DFT results

alpha-MnSO₄
functional: PET-OMat-S (machine-learned potential)
mean atomic volume: 12.6 Å3/atom
experimental value: volume 12.09 Å³/atom (diffraction)

tetragonal SrCuO₂
functional: r2SCAN+rVV10
mean atomic volume: 13.1 Å3/atom

TaPt6Sn [P4/mmm]
functional: optB88-vdW
mean atomic volume: 16.5 Å3/atom

MgHf₂Pt₄Zn [#166]
functional: HSE06 hybrid DFT
mean atomic volume: 16.7 Å3/atom

TaTi₂ [#227]
functional: MACE-MPA-0 (machine-learned potential)
mean atomic volume: 17.1 Å3/atom

Ca5In4Sn [P4/mmm]
functional: DFT (PBEsol)
mean atomic volume: 27.3 Å3/atom

Bi₃Se₄ [#166]
functional: r2SCAN+D3(BJ)
mean atomic volume: 29.1 Å3/atom
experimental value: volume 29.67 Å³/atom (diffraction)

InCuTiCl₆ [#149]
functional: DFT (PBEsol)
mean atomic volume: 24.9 Å3/atom

C₈H₆Te₂ [#14], at 2 GPa
functional: r2SCAN+D3(BJ)
mean atomic volume: 11.9 Å3/atom

GaS [R-3m], -1.2% uniaxial strain along [11-20]
functional: r2SCAN+D3(BJ)
mean atomic volume: 21.4 Å3/atom
experimental value: unstrained GaS (P63/mmc): volume 21.57 Å³/atom (diffraction)

MgAg₂GeSe₄ [#5]
functional: DFT (PBEsol)
mean atomic volume: 25.2 Å3/atom

Ti₂NbSb [#40]
functional: PET-OMat-S (machine-learned potential)
mean atomic volume: 18.1 Å3/atom